Simulation summary

We ran PBEsol on CaFI [P4/nmm] (remark: doubtful) and found that its directionally averaged hole effective mass (harmonic mean) is 0.809 mₑ.

We ran r2SCAN on Ga2Al3P2Sb3 [R3m] and found that its directionally averaged hole effective mass (harmonic mean) is 0.177 mₑ.

We ran PBEsol+D3 on ZnSiSe3 [R-3] and found that its directionally averaged hole effective mass (harmonic mean) is 0.385 mₑ.

When Po3Se2S4 [P1] is calculated with r2SCAN+D3(BJ), the directionally averaged hole effective mass (harmonic mean) is 0.277 mₑ, the highest Γ-point phonon frequency of the simulation cell is 435.4 1/cm and the alloy formation enthalpy from the C2/m parent compounds PoSe2 and PoS2 is 6.804 meV/atom.

When BaSrCrTaO6 [F-43m] is calculated with TM (remark: not the ground state; doubtful), the directionally averaged hole effective mass (harmonic mean) is 2.745 mₑ.

We ran PBEsol on Ca2Zn3SSe4 [R3m] and found that its directionally averaged hole effective mass (harmonic mean) is 0.413 mₑ.

When TiSn2S4Se2 [P-3m1] is calculated with vdW-DF3-opt1 (remark: doubtful: the gap is so narrow that the bands may be inverted), the directionally averaged hole effective mass (harmonic mean) is 0.397 mₑ.

When MgGa2S3Se [P1] is calculated with SOGGA, the directionally averaged hole effective mass (harmonic mean) is 0.584 mₑ.

We ran vdW-DF-cx on Ge2Sn2TeSSe2 [Cm] (remark: doubtful: the gap is so narrow that the bands may be inverted) and found that its directionally averaged hole effective mass (harmonic mean) is 0.184 mₑ.

We ran r2SCAN on NaLuPoTe [R-3m] (superlattice with a 2 + 2 repeat) and found that its directionally averaged hole effective mass (harmonic mean) is 0.280 mₑ.

When BaMgH2O2At2 [Cm] is calculated with PBEsol, the directionally averaged hole effective mass (harmonic mean) is 0.841 mₑ, the Voigt–Reuss–Hill shear modulus is 6.65 GPa, the polycrystalline Young's modulus (Hill) is 18.19 GPa, the νH is 0.368 and the polycrystalline longitudinal sound velocity is 2.409 km/s.

We ran r2SCAN on Mg3O2Se [Cc] and found that its directionally averaged hole effective mass (harmonic mean) is 2.541 mₑ and its highest Γ-point phonon frequency of the simulation cell is 542.8 1/cm.

We ran LDA on CsH2As [C2] and found that its directionally averaged hole effective mass (harmonic mean) is 0.532 mₑ, its Voigt–Reuss–Hill shear modulus is 12.18 GPa, its polycrystalline Young's modulus (Hill) is 30.13 GPa, its νH is 0.237 and its polycrystalline longitudinal sound velocity is 2.875 km/s.

When Ba2Ca2P2O [I4/mmm] is calculated with r2SCAN-L, the directionally averaged hole effective mass (harmonic mean) is 0.348 mₑ.

We ran PBEsol on KAgSiF6 [P312] (remark: doubtful) and found that its directionally averaged hole effective mass (harmonic mean) is 7.924 mₑ.

We ran r2SCAN on CeSnO4 [P4/nmm] (superlattice with a 2 + 2 repeat) and found that its directionally averaged hole effective mass (harmonic mean) is 1.350 mₑ.

When KZnSO4F [C2/c] is calculated with PBEsol+D3, the directionally averaged hole effective mass (harmonic mean) is 2.592 mₑ.

We ran PBEsol on SrGaAlS4 [P4/nbm] and found that its directionally averaged hole effective mass (harmonic mean) is 0.871 mₑ, its Voigt–Reuss–Hill shear modulus is 23.83 GPa, its polycrystalline Young's modulus (Hill) is 59.31 GPa, its single-crystal elastic constant C11 is 63.99 GPa and its single-crystal elastic constant C12 is 20.62 GPa.

We ran r2SCAN on Cs2TeBr4I2 [I4/mmm] and found that its directionally averaged hole effective mass (harmonic mean) is 1.131 mₑ.

When Cs4Cd2Se3S [Cm] is calculated with r2SCAN (remark: doubtful), the directionally averaged hole effective mass (harmonic mean) is 1.756 mₑ.

We ran HLE17 on ScNbO4 [I41/a] and found that its directionally averaged hole effective mass (harmonic mean) is 2.050 mₑ.

When Cs2Na2HgAs2 [R-3m] is calculated with PBEsol+SOC (remark: doubtful), the directionally averaged hole effective mass (harmonic mean) is 0.985 mₑ.

When CsNbO3 [R3m] is calculated with LDA (VWN) (remark: doubtful), the directionally averaged hole effective mass (harmonic mean) is 2.391 mₑ.

We ran r2SCAN on RbBrF2 [P63/mmc] and found that its directionally averaged hole effective mass (harmonic mean) is 2.864 mₑ.

We ran r2SCAN+D3(BJ) on Li2Ba2ZrS5 [C2/m] and found that its directionally averaged hole effective mass (harmonic mean) is 0.651 mₑ.

When Sn2GeSi7 [R3m] is calculated with r2SCAN (remark: doubtful: the gap is so narrow that the bands may be inverted), the directionally averaged hole effective mass (harmonic mean) is 0.169 mₑ.

We ran vdW-DF3-opt2 on CdMg2S2Se [Imm2] (remark: doubtful) and found that its directionally averaged hole effective mass (harmonic mean) is 0.854 mₑ.

We ran HSE06 on InAlO3 [Pmn21] (remark: doubtful) and found that its directionally averaged hole effective mass (harmonic mean) is 2.818 mₑ.

We ran r2SCAN+rVV10 on ZnP2 [Pna21] and found that its directionally averaged hole effective mass (harmonic mean) is 0.403 mₑ. Experiment gives ZnP2 (P21/c) a hole mass of 4.27 m_e (along a, exciton reflectivity and transmission spectra).

We ran r2SCAN on GaAl4N5 [Imm2] (remark: doubtful) and found that its directionally averaged hole effective mass (harmonic mean) is 0.894 mₑ.

We ran HLE17 on BaInP [P3m1] and found that its directionally averaged hole effective mass (harmonic mean) is 0.495 mₑ.

We ran r2SCAN on In3GaAl2P2As4 [P1] and found that its directionally averaged hole effective mass (harmonic mean) is 0.201 mₑ, its highest Γ-point phonon frequency of the simulation cell is 422.3 1/cm and its alloy formation enthalpy from the Cm parent compounds Ga2AlPAs2 and In2AlPAs2 is 4.905 meV/atom.